| compound | symmetry | case | functional | volume [Å³/atom] | experiment |
|---|---|---|---|---|---|
| SrCaZrTiO6 | P4/n | - | rigid-ion Morse (force field) | 12.7 | - |
| hexagonal TaNbP2 | P-6m2 | +0.75% (0001) biaxial strain | PBEsol | 15.7 | - |
| rhombohedral ZnSiN2 | R3m | - | PBE+D3(BJ) | 10.5 | - |
| monoclinic IrPt2PdSi4 | Pm | - | PET-OMAD-S (machine-learned potential) | 14.6 | - |
| ZrVW | Imma | +2.4% biaxial strain in the (010) plane | PET-OMAD-S (machine-learned potential) | 17.3 | - |
| cubic Mg4SnSiO8 | F-43m | - | rigid-ion Morse (force field) | 10.8 | - |
| MoRu | P4/mmm | - | r2SCAN | 14.6 | - |
| δ-HfN | - | - | PBE | 11.8 | volume 11.53 Å³/atom (diffraction) |
| trigonal Ge2SbInS5 | P3m1 | - | LDA | 20.4 | - |
| tetragonal GeSi5N8 | I-4 | - | PET-OMat-S (machine-learned potential) | 10.1 | - |
| cubic Rb2TlCrF6 | Fm-3m | - | PBE+U | 19.5 | - |
| A15 Nb3Al | Pm-3n | - | r2SCAN | 17.4 | - |
| trigonal InGaSb2 | P3m1 | - | PET-MAD-S 1.6+D3(BJ) (machine-learned potential) | 31.4 | - |
| L21 LaCu2In | - | - | LDA | 18.8 | volume 20.14 Å³/atom (diffraction) |
| tetragonal NaAsTe2 | P4/mbm | at 3 GPa | PET-OMat-S (machine-learned potential) | 24.8 | - |
| tetragonal ScMg2 | I4_1/amd | - | PBE | 23.0 | - |
| cubic SiO2 | P2_13 | +2.4% strain applied along the [110] axis | PBEsol | 15.9 | unstrained SiO2 (P213): volume 15.29 Å³/atom (diffraction) |
| TiTaSiGe | Pmmm | +2% biaxial strain in the (001) plane | rev-vdW-DF2 | 16.3 | - |
| orthorhombic Ti4CoAl7 | Imm2 | -4.5% (001) biaxial strain | AM05 | 14.0 | - |
| tetragonal LiAg3 | I4/mmm | +0.5% (001) biaxial strain | PBEsol | 16.1 | - |
| cubic Al4PN3 | P-43m | - | LDA | 12.3 | - |
| tetragonal ZnSnSb2 | I-42d | +1.2% (001) biaxial strain | SevenNet-0 (machine-learned potential) | 32.9 | - |
| orthorhombic MnFe2Ni9 | Cmmm | +1.5% (100) biaxial strain | PBEsol | 10.9 | - |
| diamond-cubic Ge | Fd-3m | - | GFN1-xTB (tight binding) | 24.4 | volume 22.63 Å³/atom (diffraction) |
| InP | - | - | LAK | 26.7 | volume 25.03 Å³/atom (diffraction) |
| Mg3CuO4 | C2/m | - | MACE-MPA-0 (machine-learned potential) | 9.7 | - |
| Sn3Si5 | Amm2 | - | PBEsol | 24.9 | - |
| orthorhombic RbYOTe | Pmm2 | -0.75% (001) biaxial strain | PBE | 34.4 | - |
| monoclinic Y2GaAlN4 | P2/m | - | PBEsol | 11.5 | - |
| monoclinic Mo2TiCrN4 | P2/m | - | r2SCAN | 9.6 | - |
| monoclinic Co5Pd3 | Pm | -1% (100) biaxial strain | SevenNet-l3i5 (machine-learned potential) | 12.7 | - |
| t-Te | - | - | PBE+D4+SOC | 32.1 | volume 33.99 Å³/atom (diffraction) |